Simulation summary

According to vdW-DF-cx, a neutral phosphorus vacancy (site 2 of 4) in ZrHf3P4 (P3m1) (32-atom cell) has a near-Fermi-level density of states (DOS, window half-width ≈ 0.4 eV) of 0.343 states/eV per atom. According to r2SCAN+rVV10, MoTaS2Te2 (Pm) has a near-Fermi-level density of states (DOS, window half-width ≈ 0.4 eV) of 0.539 states/eV per atom. According to DFT (LDA), a neutral aluminum vacancy (site 4 of 4) in Al7Ag (P4/mmm) (32-atom cell) has a near-Fermi-level density of states (DOS, window half-width ≈ 0.4 eV) of 0.382 states/eV per atom. At the DFT (r2SCAN) level, Pd4PtNb (Cmmm) shows a near-Fermi-level density of states (DOS, window half-width ≈ 0.4 eV) of 0.652 states/eV per atom. According to PBEsol+D3(BJ), BaCu2O3 (P2/m) has a near-Fermi-level density of states (DOS, window half-width ≈ 0.4 eV) of 0.303 states/eV per atom. According to DFT (r2SCAN), a neutral Ti vacancy (next to 2 Bi and 10 Ti) in Ti7Bi (I4/mmm) (32-atom cell) has a near-Fermi-level density of states (DOS, window half-width ≈ 0.4 eV) of 1.233 states/eV per atom. According to r2SCAN+rVV10, a lead atom occupying a hafnium lattice site (site 2 of 2) in Ti2Hf3N5 (I4/mmm) (1 in 15) has a near-Fermi-level density of states (DOS, window half-width ≈ 0.4 eV) of 0.382 states/eV per atom. At the SG4 level, a neutral germanium interstitial in Cu2AuGeTe4 (I-42m) (32-atom cell) shows a near-Fermi-level density of states (DOS, window half-width ≈ 0.4 eV) of 0.306 states/eV per atom. According to DFT (r2SCAN), Ni2Co2TaZr7 (Cmm2) has a near-Fermi-level density of states (DOS, window half-width ≈ 0.4 eV) of 1.068 states/eV per atom and a formation energy referenced to the Cmme phases of Ta4CoNi and Zr4CoNi of 12.08 meV per atom. At the DFT-PBEsol level, a niobium atom occupying a scandium lattice site in Ir6Sc2B (Fm-3m) (1 in 8) shows a near-Fermi-level density of states (DOS, window half-width ≈ 0.4 eV) of 0.409 states/eV per atom. At the DFT (r2SCAN) level, a lithium atom occupying a niobium lattice site in Cr3Si-type RhNb3 (1 in 24) shows a near-Fermi-level density of states (DOS, window half-width ≈ 0.4 eV) of 0.764 states/eV per atom. According to DFT-PBEsol, Pd6RhPtMn (Cm) (remark: not the ground state) has a near-Fermi-level density of states (DOS, window half-width ≈ 0.4 eV) of 1.333 states/eV per atom, a spin polarisation in the vicinity of the Fermi level of 17.40 %, a maximum site-projected spin moment of 3.675 Bohr magnetons and a formation energy referenced to the C2/m phases of MnRh2Pd6 and MnPt2Pd6 of 0.751 meV per atom. According to DFT-PBEsol, an aluminum atom occupying a gallium lattice site in GaInMg14 (P4/mmm) (1 in 4) (remark: doubtful) has a near-Fermi-level density of states (DOS, window half-width ≈ 0.4 eV) of 0.387 states/eV per atom. According to hybrid DFT (HSE06), a titanium atom occupying a scandium lattice site in MnScLi2S4 (P2/m) (1 in 4) has a near-Fermi-level density of states (DOS, window half-width ≈ 0.4 eV) of 0.111 states/eV per atom, a spin polarisation in the vicinity of the Fermi level of 99.95 %, a total magnetization of the cell of 17 Bohr magnetons and a maximum site-projected spin moment of 4.184 Bohr magnetons. According to HSEsol, Mg15AgSi8 (Cm) has a near-Fermi-level density of states (DOS, window half-width ≈ 0.4 eV) of 0.192 states/eV per atom. At the DFT (LDA) level, Pb substituting for Ga in CaMgGa2 (P4/mmm) (1 in 16) shows a near-Fermi-level density of states (DOS, window half-width ≈ 0.4 eV) of 0.358 states/eV per atom. At the DFT-PBEsol level, Sn5In3Pd6 (Cm) shows a near-Fermi-level density of states (DOS, window half-width ≈ 0.4 eV) of 0.363 states/eV per atom and a formation energy referenced to the C2/m phases of Pd3In4 and Pd3Sn4 of -17.11 meV per atom. According to DFT-PBEsol, HfTiRu (Cmcm) has a near-Fermi-level density of states (DOS, window half-width ≈ 0.4 eV) of 0.975 states/eV per atom and a formation energy referenced to the I4/mmm phases of Hf2Ru and Ti2Ru of 31.29 meV per atom. At the DFT-PBEsol level, an aluminum atom occupying a gallium lattice site in Ga4Cu4Ca3 (I-42m) (1 in 12) shows a near-Fermi-level density of states (DOS, window half-width ≈ 0.4 eV) of 0.465 states/eV per atom. At the BEEF-vdW level, SrMgPtGa2 (C2) shows a near-Fermi-level density of states (DOS, window half-width ≈ 0.4 eV) of 0.517 states/eV per atom. At the hybrid DFT (HSE06) level, a bismuth atom occupying a tantalum lattice site in WTaSSe3 (P-6m2) (1 in 6) shows a near-Fermi-level density of states (DOS, window half-width ≈ 0.4 eV) of 0.266 states/eV per atom. According to hybrid DFT (HSE06), an iron atom occupying a nickel lattice site in NiCaBa3 (R-3m) (1 in 7) has a near-Fermi-level density of states (DOS, window half-width ≈ 0.4 eV) of 0.671 states/eV per atom, a spin polarisation in the vicinity of the Fermi level of -0.64 %, a total magnetization of the cell of 1.808 Bohr magnetons and a maximum site-projected spin moment of 2.840 Bohr magnetons. At the TM level, Sb substituting for P (site 1 of 2) in hexagonal ZrP (P63/mmc) (1 in 16) shows a near-Fermi-level density of states (DOS, window half-width ≈ 0.4 eV) of 0.339 states/eV per atom. At the DFT-PBEsol level, a neutral barium vacancy in SnPt6Ba2Ge (C2/m) (30-atom cell) shows a near-Fermi-level density of states (DOS, window half-width ≈ 0.4 eV) of 0.340 states/eV per atom. According to TM, L12 InPt3 (Pm-3m) has a near-Fermi-level density of states (DOS, window half-width ≈ 0.4 eV) of 0.703 states/eV per atom. At the SOGGA level, an indium atom occupying a silicon lattice site in Zn2PdLaSi (Imm2) (11.1% In) shows a near-Fermi-level density of states (DOS, window half-width ≈ 0.4 eV) of 0.528 states/eV per atom. At the DFT (r2SCAN) level, a chlorine atom occupying a fluorine lattice site (site 3 of 3) in InPd2F8 (C2/m) (1 in 24) shows a near-Fermi-level density of states (DOS, window half-width ≈ 0.4 eV) of 0.237 states/eV per atom. At the DFT (r2SCAN) level, Zn3Rh2IrZr3 (P31m) shows a near-Fermi-level density of states (DOS, window half-width ≈ 0.4 eV) of 0.686 states/eV per atom. At the DFT-PBEsol level, a ruthenium atom occupying a cobalt lattice site in AlNiCoFe (F-43m) (1 in 8) shows a near-Fermi-level density of states (DOS, window half-width ≈ 0.4 eV) of 0.952 states/eV per atom, a spin polarisation in the vicinity of the Fermi level of -55.12 % and a maximum site-projected spin moment of 2.751 Bohr magnetons. According to hybrid DFT (HSE06), Bi substituting for Sn (site 2 of 4) in Sn4GeSi7 (P1) (1 in 12) has a near-Fermi-level density of states (DOS, window half-width ≈ 0.4 eV) of 0.124 states/eV per atom. At the optPBE-vdW level, InCu4Mn (P6_3mc) shows a near-Fermi-level density of states (DOS, window half-width ≈ 0.4 eV) of 0.401 states/eV per atom, a spin polarisation in the vicinity of the Fermi level of -12.69 % and a maximum site-projected spin moment of 3.785 Bohr magnetons. When it is measured, the ordered moment is 4.5 μB (for Mn, at 22 K, by neutron diffraction). At the hybrid DFT (HSE06) level, a phosphorus atom occupying an oxygen lattice site in Fe3O4 (I4_1/amd) (1 in 16) shows a near-Fermi-level density of states (DOS, window half-width ≈ 0.4 eV) of 0.098 states/eV per atom, a spin polarisation in the vicinity of the Fermi level of -73.44 %, a total magnetization of the cell of 47 Bohr magnetons and a maximum site-projected spin moment of 4.114 Bohr magnetons.